First-principles data

Crystal; Space group; System; Method; Calculated smallest direct gap [eV]; observed
ordered AgInTe0.5S1.5; #5; using the Ag2Ga2TeS3 cell parameters; HSE; 1.510; -
AZTS; #7; under biaxial strain of +1.5% in the (001) plane, other dimensions fixed; N12; 0.956; -
YNa2SbTe4; #10; using the Na2LaSbTe4 cell parameters; DD-r2SCANH; 1.769; -
hexagonal boron nitride; -; [1-100], [0001] shear strain component = +3%; HSE; 5.893; BN (hexagonal (h-BN), P63/mmc): smallest direct gap = 6.4 eV (film, 300 K, photocurrent spectroscopy)
Ba2CN2I2; #12; -; PBE0; 5.682; -
magnesium selenate; #82; under biaxial strain of +1.5% in the (001) plane, other dimensions fixed; HSE; 6.251; -
AlGaInSb3; #25; -; TASK; 1.025; -
CsSrBiBr6; P312; +1.6% biaxial strain in the (11-20) plane; r2SCAN+D4; 4.077; -